Simulation summary

yttrium zirconate pyrochlore was studied in DFT-HSE06, where its theoretical electronic band gap equals 4.5 eV.

cubic gadolinium aluminium garnet (Gd3Al5O12) (space group No. 230) was studied in DFT-HSE06, where its theoretical electronic band gap equals 6.0 eV. In experiments on Gd3Al5O12 (Ia-3d), the optical gap is 5.87 eV (garnet, UV/vis absorption).

double perovskite strontium magnesium molybdenum oxide (space group No. 87) was studied in r2SCAN+U, where its theoretical electronic band gap equals 2.6 eV. Experiment gives it a band gap of 2.7 eV (powder, diffuse reflectance).

tetragonal PtSnO4 (space group No. 87) was studied in DFT-HSE06, where its theoretical electronic band gap equals 3.3 eV.

Within DFT-HSE06, orthorhombic Ti3Ta4W12Ru4Os4Sn3 (space group No. 38) is found to have a theoretical electronic band gap of 0.0 eV.

orthorhombic MgGaON (space group No. 29) was studied in r2SCANh, where its theoretical electronic band gap equals 3.4 eV.

Within HSE06+D3, orthorhombic BaZn2Sb2 (space group No. 62) is found to have a theoretical electronic band gap of 0.3 eV.

Within DFT-HSE06, tetragonal ordered In0.25Al0.75P (space group No. 121) is found to have a theoretical electronic band gap of 2.4 eV.

ZnGaPS (space group R3m) was studied in DD-r2SCANH with spin-orbit coupling, where its theoretical electronic band gap equals 3.0 eV.

monoclinic K2BaYSe3I (space group No. 11) was studied in DFT-r2SCAN, where its theoretical electronic band gap equals 2.4 eV.

cubic caesium auride (CsAu) (space group No. 225) was studied in DFT-HSE06, where its theoretical electronic band gap equals 2.4 eV. Experimentally, CsAu (Pm-3m) has an optical gap of 2.5 eV (strong excitonic absorption threshold, weaker absorption at lower energies, optical absorption).

rhombohedral ordered Sn0.2Ge0.8Se (space group No. 160) was studied in DFT-HSE06, where its theoretical electronic band gap equals 0.5 eV.

BaMgAg4 (space group Cmmm) was studied in DFT-r2SCAN, where its theoretical electronic band gap equals 0.0 eV.

Within r2SCAN+rVV10, monoclinic ordered CuGaSe0.5S1.5 (space group No. 5) is found to have a theoretical electronic band gap of 1.1 eV. In the lab, CuGaSe0.5S1.5 (alloy, I-42d) shows an optical gap of 2.14 eV (absorption).

monoclinic lutetium oxysulphate (Lu2O2(SO4)) (space group No. 15) was studied in DFT-HSE06, where its theoretical electronic band gap equals 7.3 eV.

Within DD-r2SCANH with spin-orbit coupling, tetragonal BaCu2Se2 (space group No. 139) is found to have a theoretical electronic band gap of 1.2 eV. When BaCu2Se2 (Pnma) is measured, the band gap is 1.63 eV (diffuse reflectance).